Calculated properties

compound	space group	system	method	result	lab value
novgorodovaite (CaCH2O3Cl)	-	-1.5% (001) biaxial strain	r2SCAN	a-axis lattice constant 9.659 Å; b-axis length 7.224 Å; cell length c 6.890 Å; density ρ 2.473 g/cm^3; mean nearest-neighbour distance 1.405 Å; d_min(Ca–first shell) 2.413 Å	CaCH2O3Cl (C2/m): b = 7.38 Å (single crystal, 297 K, single-crystal X-ray diffraction, on the paper's own axes)
BN	P63/mmc, #194	-	rVV10	a-axis lattice constant 2.516 Å; cell length c 6.691 Å; density ρ 2.248 g/cm^3; mean nearest-neighbour distance 1.452 Å	a = 2.504, c = 6.66 Å (h-BN, 298 K, X-ray structural analysis), density 2.255 g/cm³ (hexagonal, specific gravity)